Computed values

With r²SCAN+rVV10, we obtain for ZrP2O7 [Pnnm] an atomic volume of 16 Å3/atom. In experiments on ZrP2O7 (Pbca), the volume is 14.01 Å³/atom (diffraction).